First-principles data

With r²SCAN+rVV10, we obtain for CsLaSe2 in R-3m a volume per atom of 36 Å³/atom.

Calculations on Hg in Fm-3m with r²SCAN+rVV10 yield a volume per atom of 25 Å³/atom. In the lab, Hg (P21/c) shows a volume of 45.13 Å³/atom (diffraction).

Calculations on Pb(OH)2 in P-3m1 with r²SCAN+rVV10 yield a volume per atom of 13 Å³/atom.

Calculations on Ba2PdAg in P21/m with r²SCAN yield a volume per atom of 34 Å³/atom.